DFT results

formula & space group & system & expt. & method & remark & result \\
\hline
NaAgF$_2$ & R$\bar{3}$m & Mg substituting for Na (MgNa), site fraction 1/7 & - & HSE & - & calculated largest energy gap near the Fermi level 3.057 eV; calculated HOMO-LUMO gap 0.000 eV \\
Cd$_3$ZnSe$_3$Te & Pmm2 & neutral Zn vacancy (VZn), calculated in a cell of 32 atoms & - & r²SCAN & - & calculated largest energy gap near the Fermi level 1.113 eV; calculated HOMO-LUMO gap 0.000 eV \\
Cu2HgSiS2Se2 & Fmm2 & Ge substituting for Si, 1 in 4 & - & DD-r2SCANH & - & calculated largest energy gap near the Fermi level 1.103 eV; calculated HOMO-LUMO gap 1.103 eV \\
MgSnO$_2$ & Ama2 & - & - & B3LYP & - & calculated largest energy gap near the Fermi level 3.579 eV; calculated HOMO-LUMO gap 3.579 eV \\
Ca2Bi2O7 & Imma & - & - & DFT-LDA & - & calculated largest energy gap near the Fermi level 0.343 eV; calculated HOMO-LUMO gap 0.343 eV \\
MgCd$_3$Zn$_4$O$_8$ & Pm & Hg substituting for Cd (HgCd) (site 3 of 3), site fraction 1/6 & - & HSE & - & calculated largest energy gap near the Fermi level 1.759 eV; calculated HOMO-LUMO gap 1.759 eV \\
CsKAgSb & Ama2 & neutral Ag-on-K antisite, 32-atom cell & - & HSE & - & calculated largest energy gap near the Fermi level 1.581 eV; calculated HOMO-LUMO gap 1.581 eV \\
KZrF$_5$ & Immm & - & - & r2SCAN+D3(BJ)-ATM & - & calculated largest energy gap near the Fermi level 6.798 eV; calculated HOMO-LUMO gap 6.798 eV \\
Ba$_2$VO$_4$ & P2$_1$/c & As substituting for O (As$_\text{O}$) (site 4 of 4), site fraction 1/16 & - & HSE & - & calculated largest energy gap near the Fermi level 2.176 eV; calculated HOMO-LUMO gap 2.176 eV; net spin magnetisation per cell 3 Bohr magnetons; largest local spin magnetic moment μ$_{spin}$ 0.762 Bohr magnetons \\
RbKPdBr4 & Pmmm & - & - & r²SCAN & - & calculated largest energy gap near the Fermi level 1.963 eV; calculated HOMO-LUMO gap 1.497 eV \\
zircon-type ZrSiO$_4$ & - & W substituting for Zr (WZr), site fraction 1/8 & undoped ZrSiO4 (body-centred tetragonal, I41/amd): band gap = 6.5 eV (approximate) & B1WC & - & calculated largest energy gap near the Fermi level 2.912 eV; net spin magnetisation per cell 2 Bohr magnetons; largest local spin magnetic moment μ$_{spin}$ 1.541 Bohr magnetons \\
lithium borohydride phase III & - & neutral Li vacancy (VLi), calculated in a cell of 48 atoms & - & HSE & doubtful & calculated largest energy gap near the Fermi level 6.013 eV; net spin magnetisation per cell 1 Bohr magnetons \\
Cd4HgSeTe4 & I-4 & In substituting for Cd, 25% In & - & GGA-PBEsol & doubtful & calculated largest energy gap near the Fermi level 0.316 eV \\
Ba$_4$IrO$_6$ & R$\bar{3}$c & Sb substituting for Ir (SbIr), site fraction 1/4 & - & HSE & - & calculated largest energy gap near the Fermi level 2.282 eV; calculated HOMO-LUMO gap 0.355 eV; net spin magnetisation per cell 2 Bohr magnetons; largest local spin magnetic moment μ$_{spin}$ 1.018 Bohr magnetons \\
CaAg$_2$S$_2$ & P$\bar{3}$m1 & Zn substituting for Ag (ZnAg), site fraction 1/18 & - & HSE & - & calculated largest energy gap near the Fermi level 1.761 eV; calculated HOMO-LUMO gap 0.000 eV \\
Sn4GeSe10 & P-3m1 & - & - & r2SCAN+rVV10 & - & calculated largest energy gap near the Fermi level 0.347 eV; calculated HOMO-LUMO gap 0.347 eV \\
Mg3BN3 & P63/mmc & Ge substituting for Mg (4-fold site), 1 in 24 & - & DSH & - & calculated largest energy gap near the Fermi level 2.020 eV; calculated HOMO-LUMO gap 2.020 eV \\
ScAlO3 perovskite & Pnma & - & - & MN12-SX & - & calculated largest energy gap near the Fermi level 6.972 eV; calculated HOMO-LUMO gap 6.972 eV \\
CaLa$_2$ZrO$_6$ & R3 & Ce substituting for La (CeLa) (site 2 of 2), site fraction 1/6 & - & HSE & doubtful & calculated largest energy gap near the Fermi level 3.557 eV \\
LN-type zinc metastannate & - & Ta substituting for Zn (TaZn), site fraction 1/8 & undoped ZnSnO3 (R3c): band gap = 3.4 eV & HSE & - & calculated largest energy gap near the Fermi level 1.633 eV; calculated HOMO-LUMO gap 0.000 eV \\
NaBrF$_2$ & P6$_3$/mmc & Te substituting for Br (TeBr), site fraction 1/8 & - & r²SCAN & doubtful: the cell's symmetry or starting geometry may have kept it from a lower structure & calculated largest energy gap near the Fermi level 0.433 eV; calculated HOMO-LUMO gap 0.000 eV \\
Ag$_2$Al$_2$Se$_3$Te & C2 & - & - & DD-r2SCANH & - & calculated largest energy gap near the Fermi level 2.419 eV; calculated HOMO-LUMO gap 2.419 eV \\
wolframite-type NiMoO4 & P2/c & Ti substituting for Mo, 1 in 8 & undoped NiMoO4 (P2/c): band gap = 1.7 eV (polycrystal, 295 K, optical reflectance edge) & r2SCAN0 & not the ground state; doubtful & calculated largest energy gap near the Fermi level 1.850 eV \\
Mg$_5$Zn$_2$O$_7$ & Immm & - & - & r²SCAN & - & calculated largest energy gap near the Fermi level 3.729 eV; calculated HOMO-LUMO gap 3.729 eV \\